B2 ScRh (Pm-3m) / PBE0 / cell parameter a 3.206 Å; vs lab value: a = 3.206 Å (experimental lattice constant quoted from earlier work)
gahnite (ZnAl₂O₄) / vdW-DF-cx / ΔHf -2.76 eV/atom; vs lab value: formation enthalpy -2071 kJ/mol, or -3.0668 eV/atom (298 K)